DFT results

orthorhombic Ga2PAs (Pmn21, No. 31), +2% isotropic strain within the (001) plane / PET-OMat-S (machine-learned potential) / volume 22.8 Å³/atom
hexagonal CrN (P-6m2, No. 187) / GGA-PBE / volume 8.1 Å³/atom; vs experimental value: CrN (Fm-3m): volume = 8.92 Å³/atom (diffraction)
trigonal Cu2GaInO4 (P-3m1, No. 164) / SevenNet-0+D3(BJ) (machine-learned potential) / volume 12.5 Å³/atom
tetragonal Sr2ZrTiO6 (I4/m, No. 87) / GGA-PBEsol / volume 12.8 Å³/atom
orthorhombic CaTiO3 (Cmcm, No. 63) / GGA-PBE / volume 11.5 Å³/atom; vs experimental value: CaTiO3 (Pnma): volume = 11.18 Å³/atom (diffraction)
cubic LaPtSb (F-43m, No. 216) / r²SCAN / volume 26.6 Å³/atom
monoclinic SiGe (Cm, No. 8), +3% uniaxial deformation along [100] / Tersoff (force field) / volume 21.6 Å³/atom
Pt3Ni3Sn2 (P-4m2) / PET-MAD-S 1.6 (machine-learned potential) / volume 14.6 Å³/atom
trigonal Cd4S3Se (P3m1, No. 156), -1% isotropic strain within the (0001) plane / Stillinger-Weber (force field) / volume 25.1 Å³/atom
rhombohedral NiO (R-3m, No. 166), -1.2% uniaxial deformation along [0001] / GGA-PBEsol / volume 8.7 Å³/atom; vs experimental value: unstrained NiO (Fm-3m): volume = 9.12 Å³/atom (diffraction)
trigonal TaZr2C2N (P3m1, No. 156) / PET-OMAD-S (machine-learned potential) / volume 11.8 Å³/atom
tetragonal Sr2TiSnO6 (P4mm, No. 99), +2.25% isotropic strain within the (001) plane / LDA / volume 12.6 Å³/atom
trigonal WSSe (P3m1, No. 156), +2.4% isotropic strain within the (0001) plane / GFN1-xTB (tight binding) / volume 18.6 Å³/atom
tetragonal Sr2TiMoS6 (I4/m, No. 87) / PW91 / volume 21.5 Å³/atom
orthorhombic Ni3Ag3Sn2 (Pmm2, No. 25) / GGA-PBE / volume 16.2 Å³/atom
tetragonal Pb2ZrTiO6 (P4mm, No. 99) / GGA-PBEsol / volume 13.5 Å³/atom
monoclinic B2NP (Cm, No. 8), -1.2% uniaxial deformation along [001] / SevenNet-0+D3(BJ) (machine-learned potential) / volume 9.1 Å³/atom
trigonal Ga6P2NAs3 (P31m, No. 157) / GFN1-xTB (tight binding) / volume 21.3 Å³/atom
tetragonal HfGeSi2O8 (I-4m2, No. 119), +1% isotropic strain within the (110) plane / SevenNet-0 (machine-learned potential) / volume 10.5 Å³/atom
tetragonal LuYAl2O6 (P4/mmm, No. 123), at 1.5 gigapascals / LAK / volume 10.0 Å³/atom
α-quartz SiO2 (P3221) / SevenNet-l3i5+D3(BJ) (machine-learned potential) / volume 12.6 Å³/atom; vs experimental value: volume = 12.62 Å³/atom (diffraction)
tetragonal Sr2AlTaO6 (P4/mmm, No. 123), +0.5% isotropic strain within the (001) plane / SevenNet-l3i5 (machine-learned potential) / volume 12.5 Å³/atom
cubic Si (Ia-3, No. 206) / r²SCAN / volume 18.3 Å³/atom; vs experimental value: volume = 18.26 Å³/atom (diffraction)
AgCu2In (R-3m), at 4.5 GPa / GGA-PBEsol / volume 14.6 Å³/atom